DFT results

Crystal	Symmetry	System	measured	Theory	Theoretical E<sub>gap</sub> [eV]
MoW<sub>2</sub>Nb<sub>3</sub> (110)	P4mm, tetragonal	slab thickness = 6.8 Å	-	HSE12+SOC	0.00
CsCl-type thorium monoselenide (110)	-	slab thickness = 20.4 Å	bulk ThSe (Fm-3m): band gap = 0 eV (a metal, no gap)	HSEsol	0.00
Na<sub>4</sub>RbI<sub>5</sub> (010)	C2/m, monoclinic	slab thickness = 9.3 Å	-	HSE	4.24
GaInNi<sub>6</sub>	P4/mmm, tetragonal	-	-	PBEsol+DMFT	0.00
PdNbZr<sub>2</sub> (110)	P4/mmm, tetragonal	slab thickness = 4.7 Å	-	HISS	0.00
Nb3W4Mo4	C2/m	(110) surface, 8.9 Å film	-	HSE	0.00
SnSc<sub>2</sub>N	P6<sub>3</sub>/mmc, hexagonal	-	-	HSE	0.00
Nb<sub>2</sub>ScB<sub>6</sub> (10-10)	P6/mmm, hexagonal	slab thickness = 4.6 Å	-	r²SCAN	0.00
FeGe2	I4/mcm	(100) surface, 11.6 Å film	bulk FeGe2 (I4/mcm): band gap = 0 eV (metallic, no gap)	HSE	0.00
Co<sub>2</sub>Zr<sub>2</sub>TiHfSi<sub>4</sub>	C222, orthorhombic	-	-	r²SCAN	0.00
InBa<sub>4</sub>O	-	(001) film, thickness: approx. 9 Å, indexing: ordered cell, substitution: Pb for outermost Ba	-	DFT-LDA	0.00
Al2Ga2Se4TeS	P1	-	-	GW (G0W0@r2SCAN)	3.32
Pd<sub>2</sub>La<sub>3</sub>Si<sub>2</sub>N<sub>3</sub> (100)	I4/mmm, tetragonal	slab thickness = 3.9 Å	-	GGA-PBEsol	0.00
Bi<sub>4</sub>TeSe<sub>3</sub>S<sub>2</sub>	Cm, monoclinic	-	-	DFT-LDA	0.32
Bi<sub>2</sub>InSe<sub>4</sub>	R-3m, rhombohedral	sheet, layer count 1	-	LDA+SOC	0.00
GaIn<sub>3</sub>Sr<sub>2</sub>O<sub>8</sub>	R-3m, rhombohedral	-	-	r2SCANh	3.12
Sn2GeSiO8	P2/m	-	-	r²SCAN	2.34
MnCo2Al	Fm-3m	(110) surface, 4.0 Å film	-	HSE	0.00
W<sub>2</sub>SeTe<sub>3</sub>	Pmc2<sub>1</sub>, orthorhombic	sheet, 2 ML	-	HSE	1.30
Zr<sub>2</sub>Se<sub>3</sub>Te	Cm, monoclinic	sheet, layer count 1	-	HSE06+D3	0.53
CoLa<sub>2</sub>SiGe	Cm, monoclinic	-	-	GGA-PBEsol	0.00
Cu<sub>9</sub>Ag (101)	P4/m, tetragonal	slab thickness = 12.2 Å	-	GGA-PBEsol	0.00
ZnHgS<sub>2</sub> (010)	Cm, monoclinic	slab thickness = 5.9 Å	-	HSE	2.43
aluminum thiophosphate	C2/m, monoclinic	sheet, 2 ML	-	r2SCAN+D4	2.56
Zn<sub>3</sub>Cd<sub>2</sub>S<sub>3</sub>Se<sub>2</sub> (11-20)	R3m, rhombohedral	slab thickness = 8.0 Å	-	HSE	2.77
Zn<sub>4</sub>AgNi	-	(100) film, ~13 Å thick ({001} of the parent tetragonal lattice), outermost Zn replaced by Cu	-	HSE	0.00
LaNa<sub>3</sub>As<sub>2</sub>	C2/m, monoclinic	-	-	GGA-PBEsol	1.04
MoNiAu2	P4mm	(110) surface, 7.8 Å film	-	GGA-PBEsol	0.00
Ba<sub>4</sub>As<sub>2</sub>O (100)	I4mm, tetragonal	slab thickness = 12.6 Å	-	HSE	0.28
NiPdLa<sub>4</sub>	P4/mcc, tetragonal	-	-	HSE03	0.00
Al<sub>3</sub>FeMn<sub>2</sub> (101)	P4/mmm, tetragonal	slab thickness = 8.1 Å	-	GGA-PBEsol	0.00
Co<sub>2</sub>FeScC	P4/mmm, tetragonal	-	-	LAK	0.00